NiSeO3 [No. 12] was studied in r2SCAN+U+rVV10, where its largest local spin moment inside an integration sphere equals 1.69 μ_B and its altermagnetic stabilisation energy, min E_other − min EAM equals -1.2 meV per magnetic atom. As measured, NiSeO3 (Pnma) has an ordered moment of 2.11 μB (for Ni, 2.3 K, neutron powder diffraction).